| Crystal | Symmetry | Case | Functional | Remark | Result | measured |
|---|---|---|---|---|---|---|
| Zn₅Cd₂Te₇ | P1 | Al substituting for Zn (site 2 of 5), 1 in 10 | HSE06 | doubtful: it includes the strain energy of another functional's geometry | energy of substitution 1.5 eV | - |
| YVO4 | I41/amd | - | LDA | - | theoretical maximum gap around the Fermi energy 2.922 eV; theoretical energy gap between occupied and unoccupied states 2.922 eV | band gap 3.8 eV (zircon, single crystal, optical absorption and reflectance) |